Simulation summary

At the PET-MAD-S 1.6 (machine-learned potential) level, PbSn$_{4}$S$_{5}$ in C2/m shows a bulk modulus of 55 GPa.

According to r2SCAN+SOC, ordered Zr$_{4}$Al$_{0.5}$In$_{0.5}$ in P4/m has an energy of formation of -0.20 eV/atom.

According to SG4, Ga$_{2}$AlAsTe$_{3}$ in Cm has a theoretical smallest direct gap of 0.207 eV.

At the DFT-PBEsol level, CaCu$_{2}$P in I-4m2 shows a density of states within about 0.2 eV of the Fermi level of 0.489 states/eV per atom, a mean Fermi velocity of 3.930 10⁵ m/s, a shear modulus (Hill average) of 23.31 GPa, a Young's modulus (Hill average) of 63.99 GPa, a Drude plasma energy (mean over directions) of 3.686 eV and a Drude plasma energy (in the basal plane) of 3.345 eV.

At the DFT-PBEsol level, SrCaAsCl in R3m shows a volume of 28.0 Å³/atom.

According to BLYP, BaPtCd$_{3}$ in I4mm has a density of states within about 0.2 eV of the Fermi level of 0.450 states/eV per atom, a shear modulus (Hill average) of 18.45 GPa, a Young's modulus (Hill average) of 49.36 GPa, an elastic constant C11 of 73.88 GPa, an elastic constant C12 of 35.75 GPa and an elastic constant C13 of 42.40 GPa.

At the DFT-r2SCAN level, ordered TiPtGe$_{0.5}$Si$_{0.5}$ in R3m (-3% (0001) biaxial strain) shows a strain normal to the (0001) plane of 2.437 %.

According to vdW-DF2, Rh$_{3}$P$_{3}$I$_{5}$Br in P31m has a bulk modulus of 30 GPa.

According to DFT-r2SCAN, VRh$_{2}$Pd in P4/mmm has a volume of 13.7 Å³/atom.

At the B1WC level, ordered Cs$_{0.25}$Rb$_{0.25}$K$_{0.5}$I in P2/m (pressure: 4 GPa) shows a theoretical band gap of 5.21 eV.

At the MACE-MPA-0 (machine-learned potential) level, Hf3V3C2N4 in P3m1 shows a shear modulus (Hill average) of 131.0 GPa, a Young's modulus (Hill average) of 334.5 GPa, an elastic constant C11 of 431.1 GPa, an elastic constant C12 of 166.2 GPa, an elastic constant C13 of 166.9 GPa and an elastic constant C33 of 391.0 GPa.

According to DFT-r2SCAN, LaIr$_{2}$P$_{2}$ in I4/mmm (pressure: 6 GPa) has a lowest optical phonon at the zone centre (negative if imaginary) of 83.42 cm⁻¹.

According to DFT-PBEsol, tetragonal tungsten(VI) oxide in P4/ncc (remark: without LO-TO splitting) has a top optical phonon of 1059 cm-1.

According to HSEsol, La$_{2}$Rh$_{4}$ZnGe$_{3}$ in P-4m2 has a theoretical band gap of 0.00 eV.

According to DFT (LDA), BaPbMo$_{2}$O$_{6}$ in Fm-3m has a bulk modulus of 220 GPa.

According to DFT-HSE06, ordered In$_{0.25}$Ga$_{0.75}$As in Pm has a density of 5.335 g/cm³, a mean distance to the nearest neighbour of 2.478 Å, a lattice constant a of 6.722 Å, a lattice constant b of 4.078 Å, a lattice constant c of 7.082 Å and a β of the conventional cell of 90.00 °.

At the MACE-MPA-0 (machine-learned potential) level, ScHf$_{3}$N$_{4}$ in Pm-3m shows a volume of 11.6 Å³/atom.

At the DFT-r2SCAN level, BaMgAu2Ga in I-4m2 shows a resistivity times mean free path, ρλ (along c) of 30.89 10⁻¹⁶ Ω m².

According to DFT-PBEsol, ordered Cd$_{0.25}$Zn$_{0.75}$WO$_{4}$ in P2 (-1% (100) biaxial strain) (remark: without LO-TO splitting) has a top optical phonon of 883 cm-1.

According to OFR2, Ba$_{2}$GdSbO$_{6}$ double perovskite has a theoretical band gap of 3.94 eV. In experiments on it, the band gap is 4.46 eV (UV-Vis reflectance).

According to PET-OMAD-S (machine-learned potential), Tl$_{2}$SnCd$_{2}$Te$_{4}$ in C2/m has an energy of formation of -0.29 eV/atom.

At the DFT-PBEsol level, V$_{2}$W$_{2}$CN$_{3}$ in Pmm2 shows a volume of 9.4 Å³/atom.

According to DFT-PBEsol, Hf$_{4}$PdZn in Cmmm has an energy of formation of -0.36 eV/atom.

According to MS-B86bl, CrRh in Pmma (at 6 GPa) has a density of states within about 0.2 eV of the Fermi level of 0.975 states/eV per atom and a mean Fermi velocity of 3.640 10⁵ m/s.